First-principles data

r2SCAN with HSE06 band edges predicts that the point defect F_O in Ba₃(BO₃)P (P6₃/mmc) (growth conditions giving the lowest defect formation energy) has a formation energy with Fermi level at valence band top (charge +1) of 0.26 eV.
r2SCAN gives the 197Au Mössbauer spectrum of Sr₃Au₂Zn₂P₄ (P3̄m1) a quadrupole splitting (Au) of 6.34 mm/s, a field gradient Vzz (Au) of 59.7 ×10²¹ V/m² and a field gradient's asymmetry (Au) of 0.00.
r2SCAN+rVV10 and r2SCAN gives CdZn₄Te₄Se (Imm2) a hole polaron mass of 0.41 m_e.
r2SCAN gives YIrAl₄ (Cmcm) a field gradient Vzz (Ir) of 11.8 ×10²¹ V/m², a field gradient's asymmetry (Ir) of 0.45, a quadrupole coupling size (Ir) of 233 MHz and a highest NQR line (Ir) of 120 MHz.
r2SCAN predicts that Li5Ni3N3 (P-62m) has a daylight through a 10 nm film of 48 %.
HSE06+SOC predicts that mobile holes (h⁺) in elpasolite-type (NH₄)₂NaInF₆ (remark: The holes are so heavy that they may hop rather than move in bands, which the calculation assumes) has a Seebeck coefficient at 600 K (doping 1e+18 per cm³) of 936 μV/K, a Seebeck coefficient at 600 K (doping 1e+19 per cm³) of 738 μV/K, a Seebeck coefficient at 600 K (doping 1e+20 per cm³) of 540 μV/K and a Seebeck coefficient at 600 K (doping 1e+21 per cm³) of 341 μV/K.
HSE06+SOC gives mobile holes (h⁺) in zinc(II) sulfide (ZnS) (P3m1) a Seebeck coefficient at 300 K (doping 1e+18 per cm³) of 542 μV/K, a Seebeck coefficient at 300 K (doping 1e+19 per cm³) of 346 μV/K, a Seebeck coefficient at 300 K (doping 1e+20 per cm³) of 172 μV/K and a Seebeck coefficient at 300 K (doping 1e+21 per cm³) of 61 μV/K.
r2SCAN gives MnRuP (Pm) an energy of formation of -0.4 eV per atom.
HSE06 with a spin-orbit shift gives monolayer PbBi₂Te₄ stacked on monolayer Bi₂Te₃ a computed lower sheet's gap of 0.439 eV and a computed upper sheet's gap of 0.449 eV.
r2SCAN+SOC predicts that Fe3Sn (Pmmn) has a magnetic anisotropy constant of 0.31 MJ/m³, a magnetic anisotropy energy of 0.037 meV per magnetic atom, a magnetic anisotropy field of 0.48 T, a magnetic hardness parameter of 0.38 and a bound on the energy product of 446 kJ/m³. Measurements on Fe3Sn (P63/mmc) find a magnetic anisotropy constant of -1.23 MJ/m³ (at 2 K, by magnetometry, on a single crystal).
r2SCAN predicts that BaAuF₄ (I4/mcm) has a field gradient Vzz (Au) of 2.77 ×10²¹ V/m² and a field gradient's asymmetry (Au) of 0.34.
r2SCAN gives TaReSi (P-62m) a least unscreened plasma energy over polarisations of 2.33 eV.
r2SCAN+rVV10 predicts that AuScTe₂ (Amm2) has a field gradient Vzz (Au) of 3.02 ×10²¹ V/m², a field gradient's asymmetry (Au) of 0.84, a quadrupole coupling size (Au) of 40.0 MHz and a highest NQR line (Au) of 22.2 MHz.
r2SCAN with HSE06 band edges gives the point defect Beᵢ in Be₂TeSe (I4̄2d) a transition level below conduction band (0/-1) of 0.18 eV.
G0W0 from PBE predicts that chalcopyrite copper gallium disulfide (geometry optimized with r2SCAN) has a computed least direct gap of 2.08 eV. Measurements on it find a band gap of 2.47 eV (295 K, E0(A) transition).
r2SCAN predicts that Y₂CoB₁₀ (Pbam) has a lowest plasmon of 19.48 eV and a width of hyperbolic range of 0.00 eV.
HSE06+SOC gives holes in Ca2Nb2O7 (P21) (remark: The holes are so heavy that they may hop rather than move in bands, which the calculation assumes) a highest power factor over relaxation time (600 K) of 6.1 ×10¹⁰ W/(m K² s).
r2SCAN with HSE06 band edges gives Mn on Pt's site in PtF4 (Fdd2) (in the growth that favours it most) a formation energy with Fermi level at valence band top (charge 0) of 0.03 eV and a formation energy with Fermi level at valence band top (charge -1) of 3.00 eV.
r2SCAN+SOC predicts that CaMnPtGe₂ (I4̄m2) has a magnetic anisotropy constant of 1.46 MJ/m³ and a magnetic anisotropy energy of 0.84 meV per magnetic atom.
HSE06+SOC predicts that mobile holes (h⁺) in Ruddlesden–Popper Ba₃Sn₂O₇ has a Seebeck coefficient at 300 K (doping 1e+18 per cm³) of 738 μV/K, a Seebeck coefficient at 300 K (doping 1e+19 per cm³) of 540 μV/K, a Seebeck coefficient at 300 K (doping 1e+20 per cm³) of 343 μV/K and a Seebeck coefficient at 300 K (doping 1e+21 per cm³) of 154 μV/K.
r2SCAN+rVV10 predicts that La₆Co₂Ir (P3̄1m) has a field gradient Vzz (La) of 3.51 ×10²¹ V/m², a field gradient's asymmetry (La) of 0.81, a quadrupole coupling size (La) of 17.5 MHz, a highest NQR line (La) of 3.48 MHz, a field gradient Vzz (Co) of 0.01 ×10²¹ V/m² and a field gradient Vzz (Ir) of -4.63 ×10²¹ V/m².
r2SCAN+SOC predicts that LaFeCuC (P4/nmm) has a magnetic anisotropy constant of 0.23 MJ/m³ and a magnetic anisotropy energy of 0.087 meV per magnetic atom.
r2SCAN predicts that the 197Au Mössbauer spectrum of NaAu(SO₄)₂ (P2₁/c) has a quadrupole splitting (Au) of -0.98 mm/s, a field gradient Vzz (Au) of -8.72 ×10²¹ V/m² and a field gradient's asymmetry (Au) of 0.61.
r2SCAN+rVV10 gives HgIn4P4S (R3m) a rms displacement along one axis at 298 K (Hg) of 0.171 Å, a rms displacement along one axis at 298 K (In) of 0.108 Å, a rms displacement along one axis at 298 K (P) of 0.103 Å and a rms displacement along one axis at 298 K (S) of 0.122 Å.
r2SCAN with HSE06 band edges predicts that interstitial Ba in BaZnO2 (P3121) (in the growth that favours it most) (remark: further charges may be stable) has a formation energy with Fermi level at valence band top (charge +2) of -1.96 eV, a formation energy with Fermi level at valence band top (charge +1) of 1.87 eV and a formation energy with Fermi level at valence band top (charge 0) of 5.78 eV.
r2SCAN gives Pt₃Cu₂Au (Fddd) a quadrupole coupling size (Au) of 104 MHz and a highest NQR line (Au) of 58.8 MHz.
r2SCAN+SOC gives VMnCoGe (F-43m) a magnetic anisotropy constant of -0.25 MJ/m³ and a magnetic anisotropy energy of -0.037 meV per magnetic atom.
r2SCAN predicts that La₂Rh₃AuGa₄ (P4̄m2) has a field gradient Vzz (Au) of 12.5 ×10²¹ V/m² and a field gradient's asymmetry (Au) of 0.00.
r2SCAN+rVV10 predicts that AgTcO₄F (P1̄) has a net moment of 0.0 μB per atom.
r2SCAN predicts that Sc₂S (Pnma) has an electrons outside the atoms per formula unit of 0.06.
HSE06+SOC predicts that In0.6875Ga0.3125As0.875Sb0.125/In0.0625Al0.25Ga0.6875Sb on InAs(001) has a hole barrier from the first layer into the second of -0.347 eV and a computed first layer's gap of 0.161 eV.
r2SCAN predicts that BaRuV₂O₈ (C2/m) has a mean electron mass of 1.90 electron masses.